First-principles data

crystal & space group & system & theory & remark & result & expt. \\
\hline
In$_3$GaSbP$_3$ & R3m, #160 & neutral Sb on the Ga site (SbGa), 32-atom cell & HSE06@PBE & - & theoretical widest gap near the Fermi level 0.925 eV; theoretical gap between filled and empty levels 0.925 eV & - \\
CdZnTe$_2$ & P3m1, #156 & neutral Cd on the Zn site (CdZn), 36-atom cell & r²SCAN & - & theoretical widest gap near the Fermi level 1.258 eV; theoretical gap between filled and empty levels 1.258 eV & - \\
SiSeS & Pban & As substituting for Se, 1 in 16 & r2SCAN+D3(BJ) & doubtful & theoretical widest gap near the Fermi level 0.962 eV & - \\
Lu$_3$GaO$_6$ & R-3, #148 & Cd substitutional on Ga (CdGa) (site 2 of 2), 1 in 4 & PBEsol & - & theoretical widest gap near the Fermi level 3.339 eV; theoretical gap between filled and empty levels 0.000 eV & - \\
HfSi5N8 & I-4 & neutral N interstitial, 28-atom cell & LDA & - & theoretical widest gap near the Fermi level 1.902 eV; theoretical gap between filled and empty levels 0.048 eV & - \\
Zn3SSeTe & P3m1 & neutral Zn vacancy (next to 3 S and 1 Se), 24-atom cell & RPBE & - & theoretical widest gap near the Fermi level 1.286 eV; theoretical gap between filled and empty levels 0.000 eV & - \\
CaCdF$_4$ & Pmmn, #59 & Ag substitutional on Ca (AgCa), 1 in 4 & HSE06@PBE & - & theoretical widest gap near the Fermi level 2.484 eV; theoretical gap between filled and empty levels 2.351 eV; net spin moment of the cell 1 μB; largest spin moment on one atom 0.566 μB & - \\
PbSb$_2$O$_3$S$_3$ & Cm, #8 & - & r²SCAN & - & theoretical widest gap near the Fermi level 2.252 eV; theoretical gap between filled and empty levels 2.252 eV & - \\
alpha-Ga2O3 & R-3c & N substituting for O, 16.7% N & HSE06@PBE & doubtful & theoretical widest gap near the Fermi level 1.846 eV & undoped Ga2O3 (α, corundum, R-3c): band gap = 5.1 eV \\
Ag$_3$Cu$_5$O$_4$ & Cm, #8 & neutral O vacancy defect (VO) (next to 2 Cu), 24-atom cell & r²SCAN & - & theoretical widest gap near the Fermi level 0.790 eV; theoretical gap between filled and empty levels 0.790 eV & - \\
BaI$_2$ & P-62m, #189 & - & r²SCAN & - & theoretical widest gap near the Fermi level 3.524 eV; theoretical gap between filled and empty levels 3.524 eV & - \\
Mg$_3$ZnO$_4$ & P4/mmm, #123 & P substitutional on O (PO) (site 3 of 3), under +1.6% of biaxial strain in the (001) plane, 1 in 16 & PBE & doubtful: the moment doesn't fit the electron count, so bands are partly filled on this k-mesh & theoretical widest gap near the Fermi level 1.158 eV; theoretical gap between filled and empty levels 0.000 eV & - \\
half-Heusler ScAuSn & - & - & HSE06 & - & theoretical widest gap near the Fermi level 0.347 eV; theoretical gap between filled and empty levels 0.347 eV & - \\
SiO2 & P1 & P substituting for O (site 6 of 8), 1 in 16 & HSE06@PBE & doubtful & theoretical widest gap near the Fermi level 2.766 eV & undoped SiO2 (P3121): band gap = 8.6 eV (XPS valence edge plus core-level electron energy loss onset) \\
Sr$_3$CaHF$_7$ & Amm2, #38 & neutral Ca self-interstitial (Ca$_\text{i}$), 24-atom cell & PBEsol & - & theoretical widest gap near the Fermi level 4.149 eV; theoretical gap between filled and empty levels 0.451 eV & - \\
SnSi3 & R3m & - & vdW-DF2 & - & theoretical widest gap near the Fermi level 0.337 eV; theoretical gap between filled and empty levels 0.337 eV & - \\
Mg$_2$CdZnO$_4$ & Cm, #8 & neutral Mg vacancy defect (VMg) (site 2 of 2), 32-atom cell & PBE & doubtful: the moment doesn't fit the electron count, so bands are partly filled on this k-mesh & theoretical widest gap near the Fermi level 1.166 eV; theoretical gap between filled and empty levels 0.000 eV & - \\
MoSTe & - & Se substitutional on S (SeS) in a sheet, 1 in 12 & PBE & - & theoretical widest gap near the Fermi level 1.051 eV; theoretical gap between filled and empty levels 1.051 eV & - \\
Mg$_3$CdZn$_2$O$_6$ & P3m1, #156 & - & HSE06 & - & theoretical widest gap near the Fermi level 2.180 eV; theoretical gap between filled and empty levels 2.180 eV & - \\
SbSeI & Pnma & Te substituting for I, 12.5% Te & HSE06 & - & theoretical widest gap near the Fermi level 0.858 eV; theoretical gap between filled and empty levels 0.549 eV; net spin moment of the cell 1 μB; largest spin moment on one atom 0.426 μB & undoped SbSeI (Pnma): optical gap = 1.63 eV (optical absorption) \\
InAlSb$_2$ & R3m, #160 & under +0.75% of biaxial strain in the (0001) plane ({111} on the underlying cubic axes) & PW91 & - & theoretical widest gap near the Fermi level 0.384 eV; theoretical gap between filled and empty levels 0.384 eV & - \\
CdSnO$_3$ & R32, #155 & Bi substitutional on Sn (BiSn), 1 in 6 & r²SCAN & - & theoretical widest gap near the Fermi level 0.459 eV; theoretical gap between filled and empty levels 0.000 eV & undoped CdSnO3 (Pnma): band gap = 3.0 eV (powder) \\
Li$_2$NbBiO$_6$ & R3, #146 & - & HSE06 & doubtful & theoretical widest gap near the Fermi level 2.913 eV & - \\
4H-SiC & P6$_3$mc, #186 & - & r2SCAN+D3(BJ) & - & theoretical widest gap near the Fermi level 2.632 eV; theoretical gap between filled and empty levels 2.632 eV & band gap = 3.26 eV (4H, 300 K) \\